Thermal expansion at 300 K, by material and method

3C-SiC (F-43m)
- calculated, r2SCAN, quasi-harmonic to first order: 2.5 10⁻⁶/K
- calculated, GGA-PBEsol: 2.32 10⁻⁶/K
- calculated, GGA-PBE: 2.511 10⁻⁶/K
- calculated, PET-OMAD-S (machine-learned potential): 2.385 10⁻⁶/K
- calculated, r²SCAN: 2.5 10⁻⁶/K
- expt.: 4.2 10⁻⁶/K (3C)
- expt.: 4.7 10⁻⁶/K (β, single crystal, whisker, supplier's data)

Al2SiO5 (Pnnm)
- calculated, a learned potential, quasi-harmonic to first order, on a structure that the potential relaxed and DFT didn't: 5.1 10⁻⁶/K
- expt.: 8.5 10⁻⁶/K (300 to 1273 K, powder XRD)
- expt.: 8.7 10⁻⁶/K (andalusite, 298 to 573 K)

hexagonal GaN
- calculated, PET-OMAD-S (machine-learned potential): 4.389 10⁻⁶/K
- calculated, r²SCAN: 3.564 10⁻⁶/K
- calculated, GGA-PBEsol: 3.852 10⁻⁶/K
- expt.: 5.59 10⁻⁶/K (hexagonal)
- expt.: 5.6 10⁻⁶/K
- expt.: 3.37 10⁻⁶/K (295 K)

kyanite (Al2SiO5)
- calculated, fully quasi-harmonic phonons in HSE06 (with r2SCAN's k-mesh correction): 5.6 10⁻⁶/K
- calculated, first-order quasi-harmonic phonons in HSE06 (with r2SCAN's k-mesh correction): 5.5 10⁻⁶/K
- expt.: 8.33 10⁻⁶/K (single crystal, 298 to 1073 K, single-crystal XRD of Winter and Ghose)
- expt.: 8.8 10⁻⁶/K (kyanite, 298 to 573 K)
- expt.: 7.83 10⁻⁶/K (293 to 673 K, mean coefficient from Skinner's)

Li (Im-3m)
- calculated, GGA-PBE: 38.77 10⁻⁶/K
- calculated, GGA-PBEsol: 39.12 10⁻⁶/K
- calculated, PET-OMAD-S (machine-learned potential): 39.07 10⁻⁶/K
- expt.: 45 10⁻⁶/K (298 K)
- expt.: 47.1 10⁻⁶/K (300 K)
- expt.: 46 10⁻⁶/K (298 K)

alpha-Zr (P63/mmc)
- calculated, GGA-PBEsol: 5.371 10⁻⁶/K
- calculated, r²SCAN: 6 10⁻⁶/K
- calculated, GGA-PBE: 6.487 10⁻⁶/K
- calculated, PET-OMAD-S (machine-learned potential): 6.705 10⁻⁶/K
- expt.: 5.8 10⁻⁶/K (hexagonal, 273 to 373 K)
- expt.: 5.85 10⁻⁶/K (298 K, commercial purity, typical value)
- expt.: 5.78 10⁻⁶/K (hcp)

Ti2CS MAX phase
- calculated, PET-OMAD, quasi-harmonic to first order (on a structure that the potential relaxed and DFT didn't), by a learned potential: 7.4 10⁻⁶/K
- calculated, PBEsol, fully quasi-harmonic: 7.1 10⁻⁶/K
- calculated, PBEsol, quasi-harmonic to first order: 6.9 10⁻⁶/K
- expt.: 9.3 10⁻⁶/K (211 MAX phase, polycrystal, dilatometry)

hcp Sc (P63/mmc)
- calculated, r²SCAN: 9.9 10⁻⁶/K
- calculated, GGA-PBEsol: 8.889 10⁻⁶/K
- calculated, PET-OMAD-S (machine-learned potential): 8.456 10⁻⁶/K
- expt.: 10.2 10⁻⁶/K (α, close-packed hexagonal, polycrystal, 297 K)
- expt.: 10 10⁻⁶/K
- expt.: 10.26 10⁻⁶/K (hcp (α), 298 K, average over directions)
- expt.: 10.1 10⁻⁶/K (293 K)

beryl (Be3Al2Si6O18)
- calculated, r²SCAN: 0.3 10⁻⁶/K
- calculated, r2SCAN, quasi-harmonic to first order: 0.3 10⁻⁶/K
- expt.: 2 10⁻⁶/K (beryl, ceramic, mean)
- expt.: 3 10⁻⁶/K (beryl)
- expt.: 1 10⁻⁶/K (beryl)

chalcopyrite CuAlTe2
- calculated, r2SCAN+rVV10: 8 10⁻⁶/K
- calculated, first-order quasi-harmonic phonons in HSE06 (with r2SCAN's k-mesh correction): 9.7 10⁻⁶/K
- calculated, r²SCAN: 9.8 10⁻⁶/K
- calculated, r2SCAN, quasi-harmonic to first order: 9.3 10⁻⁶/K
- calculated, fully quasi-harmonic phonons in HSE06 (with r2SCAN's k-mesh correction): 10.3 10⁻⁶/K
- calculated, PET-OMAD-S (machine-learned potential): 6.831 10⁻⁶/K
- calculated, PBEsol, quasi-harmonic to first order: 7.6 10⁻⁶/K
- calculated, GGA-PBEsol: 6.791 10⁻⁶/K
- expt.: 9.13 10⁻⁶/K (chalcopyrite, powder, 298 K, average over directions, (2a+c)/3, X-ray diffraction)

rock-salt RbBr (Fm-3m)
- calculated, PET-OMAD-S (machine-learned potential): 43.26 10⁻⁶/K
- calculated, a learned potential, quasi-harmonic to first order, on a structure that the potential relaxed and DFT didn't: 31.6 10⁻⁶/K
- calculated, GGA-PBEsol: 39.24 10⁻⁶/K
- calculated, LDA: 29.43 10⁻⁶/K
- calculated, GGA-PBE: 43.84 10⁻⁶/K
- expt.: 38 10⁻⁶/K (NaCl type)
- expt.: 36.9 10⁻⁶/K (NaCl structure, 300 K, X-ray)
- expt.: 38.3 10⁻⁶/K (298 K)

fluorite CeO2
- calculated, r²SCAN: 10.7 10⁻⁶/K
- calculated, r2SCAN, quasi-harmonic to first order: 10.6 10⁻⁶/K
- expt.: 11.6 10⁻⁶/K (fluorite, 293 to 1473 K)
- expt.: 12 10⁻⁶/K (298 K)